Computed values

BiH₅₆I₉N₄Si₂₄ (P-1) | PBEsol (remark: doubtful) | mean atomic volume 18.7 Å^3/atom
alpha-CF₄ | rVV10 | mean atomic volume 12.6 Å^3/atom [measured: volume 13.28 Å³/atom (diffraction)]
Ag₂Cu₃Sn (Amm2), [100] axis strained uniaxially by +3.6% | PBEsol | mean atomic volume 15.0 Å^3/atom
33R-SiC (R3m), -2.4% biaxial strain in the (10-10) plane | r2SCAN | mean atomic volume 9.9 Å^3/atom [measured: unstrained SiC (P3m1): volume 10.35 Å³/atom (diffraction)]
Al₂CuIr (Cmme), under 6 GPa | SevenNet-0 (machine-learned potential) | mean atomic volume 13.2 Å^3/atom
Pt5Ag3 (Amm2), +0.5% biaxial strain in the (001) plane | r2SCAN | mean atomic volume 15.9 Å^3/atom
cubic AlLaO₃ (Pm-3m) | r2SCAN | mean atomic volume 10.8 Å^3/atom [measured: volume 11.11 Å³/atom (diffraction)]
BaSe (Pm-3m) | MS-B86bl | mean atomic volume 32.2 Å^3/atom [measured: BaSe (Fm-3m): volume 35.94 Å³/atom (diffraction)]
AsS₂ (Pa-3) | r2SCAN+D3(BJ) | mean atomic volume 18.9 Å^3/atom
Si₂Sn (Imma) | GFN1-xTB (tight binding) | mean atomic volume 18.6 Å^3/atom
Mo₃Se₈W (P-6m2), ε_biax = -2% in the (0001) plane | MACE-MPA-0+D3(BJ) (machine-learned potential) | mean atomic volume 19.8 Å^3/atom
Ba2PtNiO6 (Fm-3m) | r2SCAN | mean atomic volume 13.0 Å^3/atom